{"compound": "B2 PtAl (110)", "space_group": "Pm-3m", "system": "slab thickness = 17.3 Å", "method": "PW91+SOC", "workfunction [eV]": 4.68}
{"compound": "WGeSi", "space_group": "I4mm", "system": "(100) surface, 11.4 Å film", "method": "DFT (PBEsol)", "workfunction [eV]": 4.95}
{"compound": "cesium hexabromoplatinate", "system": "slab cut parallel to the (110) plane, ~8 Å thick, indexed on the ordered crystal's axes, outermost Br replaced by F", "method": "HSE06@PBE", "ionization potential (IP) [eV]": 6.83}
{"compound": "GaTeCl", "system": "Sn substituting for Ga in a sheet, 1 in 12", "method": "r2SCAN+D3(BJ)-ATM", "M_tot per cell [Bohr magnetons]": 1, "largest local magnetic moment (spin contribution) [Bohr magnetons]": 0.156}
{"compound": "orthorhombic lead(II) chloride (010)", "system": "slab thickness = 4.5 Å", "method": "HSE06@PBE", "calculated energy gap [eV]": 4.27, "lab value": "PbCl2 (Pnma): band gap = 4.86 eV (probably a direct gap, at an unstated temperature, from optical spectra, on microcrystals embedded in NaCl)"}
{"compound": "hexagonal WO3", "space_group": "P6/mmm", "system": "(11-20) surface, 8.7 Å film", "method": "DFT (PBE)", "surface energy [J m⁻²]": 1.25}
{"compound": "Sc2AlN3", "space_group": "Cmcm", "method": "PET-OMat-S (machine-learned potential)", "E_form [eV atom⁻¹]": -1.63}
{"compound": "ZnO", "space_group": "F-43m", "system": "Hg substituting for Zn, 1 in 16", "method": "PET-OMat-S+D3(BJ) (machine-learned potential)", "substitutional energy [eV]": 2.72}
{"compound": "orthorhombic cadmium stannate (010)", "system": "slab thickness = 10.0 Å", "method": "DFT (LDA)", "electron affinity (EA) [eV]": 5.44}
{"compound": "WMoS3Se", "space_group": "Cm", "system": "ultrathin sheet, thickness of 2 layers", "method": "PBE+D3(BJ)", "remark": "doubtful", "electron affinity (EA) [eV]": 4.50}
{"compound": "Cu2AlGaO4", "space_group": "P-3m1", "system": "Hg_Cu center, sublattice concentration 1/8", "method": "DFT (r2SCAN)", "M_tot per cell [Bohr magnetons]": 0.978, "largest local magnetic moment (spin contribution) [Bohr magnetons]": 0.155}
{"compound": "AuYS2 (11-20)", "space_group": "P3m1", "system": "slab thickness = 6.6 Å", "method": "DFT (PBE)", "electron affinity (EA) [eV]": 3.31}
{"compound": "ε-cobalt monosilicide (001)", "system": "slab thickness = 8.8 Å", "method": "DFT (PBE)", "calculated energy gap [eV]": 0.00}
{"compound": "InAl2GaS6", "space_group": "R3", "system": "neutral In_Al center (site 1 of 2), 30-atom supercell, elemental reference states", "method": "RPBE+D3", "remark": "doubtful: it includes the strain energy of another functional's geometry", "defect formation enthalpy ΔHf [eV]": 1.73}
{"compound": "chalcopyrite copper aluminum disulfide (110)", "space_group": "I-42d", "system": "slab thickness = 7.6 Å", "method": "DFT (PBE)", "ionization potential (IP) [eV]": 5.53}
{"compound": "HfTiN2", "space_group": "C2/m", "method": "DFT (r2SCAN)", "electronic DOS in a window of about ±0.2 eV centered on the Fermi energy [states/eV per atom]": 0.374}